Simulation summary

Compound	Space group	Method	Remark	Highest mode slope [cm-1/GPa]	Highest mode Gruneisen parameter	Least Gruneisen parameter of modes from 50 cm-1	Bulk modulus [GPa]	lab value
CaBe2Ge2-type YIr₂Si₂	-	DFT (r2SCAN)	-	4.3	1.82	-0.5	194	-
MnCoRhGe	F4̄3m, #216	DFT (r2SCAN)	-	2.5	1.88	1.88	197	-
ZnSc2S4	Fd-3m	DFT (r2SCAN)	-	7.5	1.63	-0.6	82	-
Ba2TiO4	P21/c	DFT (r2SCAN)	-	4.6	0.41	0.13	69	-
NbRhP	Pnma	DFT (r2SCAN)	In frozen waves, with the same functional and other k-points, the mode nearest to the one at 76 cm⁻¹ lies at 87, so that frequency is doubtful	3.1	1.90	1.7	244	-
Sm₂BiO₂	I4/mmm, #139	DFT (r2SCAN)	-	6.5	0.90	0.6	71	-
PbSe2	Pa-3	r2SCAN+rVV10	-	2.3	0.37	0.34	43	-
Mo₂BC	Cmcm, #63	DFT (r2SCAN)	-	3.0	1.31	0.7	332	-
beta-Nb₂C	P3̄1m, #162	DFT (r2SCAN)	-	3.6	1.39	0.75	250	-
orthorhombic PtSi	-	DFT (r2SCAN)	-	2.4	1.09	1.0	188	-
triclinic Sr₂V₂O₇	-	DFT (r2SCAN)	-	4.0	0.23	-0.13	56	-
BaPr₂ZnS₅	I4/mcm, #140	DFT (r2SCAN)	-	6.3	1.10	0.67	66	-
Ag2AlBS4	I-4	DFT (r2SCAN)	-	9.5	1.31	0.72	83	-
Y₂Al₃Si₂	C2/m, #12	DFT (r2SCAN)	-	5.8	1.31	1.1	91	-
Sc3ZnN	Pm-3m	DFT (r2SCAN)	-	8.0	1.92	0.1	113	-
Fe5Co3	Im-3m	DFT (r2SCAN)	-	3.1	1.95	1.05	200	-
InSnF₃	Cm, #8	r2SCAN+rVV10	-	-20.0	-0.46	-0.49	9.2	-
Ba₄Ir₂O₉	P3̄m1, #164	DFT (r2SCAN)	-	8.3	0.98	-3.5	89	-
VSb₃Se₈	R3̄m, #166	r2SCAN+rVV10	-	2.3	0.23	-0.6	26	-
La₄Ni₃O₈	I4/mmm, #139	r2SCAN+U	-	6.2	1.69	0.9	140	bulk modulus 134 GPa (synchrotron powder XRD in a diamond anvil cell)
Ca2MgPt2	Immm	DFT (r2SCAN)	-	7.4	1.78	1.12	73	-
ThCr2Si2-type LaCo₂Si₂	-	DFT (r2SCAN)	-	3.4	0.96	0.91	106	-
Dy₂Pd₂Cd	P4/mbm, #127	DFT (r2SCAN)	-	4.0	2.30	1.3	90	-
Heusler Pd2HfSn	Fm-3m	DFT (r2SCAN)	-	2.1	2.30	2.3	163	-
CuCo(PO4)2	P21/m	r2SCAN+U	-	2.4	0.09	-1.9	44	-
Tl₂Zr₃OF₁₂	R3̄m, #166	DFT (r2SCAN)	-	4.6	0.44	0.2	62	-
zinc-blende GaN	F4̄3m, #216	DFT (r2SCAN)	-	4.2	1.50	1.5	197	GaN (wurtzite, P63mc): bulk modulus 207 GPa (single crystal, X-ray diffraction)
Ag₂SiO₃	P2₁2₁2₁, #19	DFT (r2SCAN)	-	4.3	0.42	-0.8	97	-
LiYW2O8	P2/c	DFT (r2SCAN)	-	4.0	0.36	-2.52	83	-
Cd4TeSe3	P-43m	r2SCAN+rVV10	-	7.0	1.98	1.0	51	-
orthorhombic LaScO₃	Pnma, #62	DFT (r2SCAN)	-	6.2	1.54	-0.06	167	-
Y₃MgO	Pm3̄m, #221	DFT (r2SCAN)	-	10.7	2.22	0.2	73	-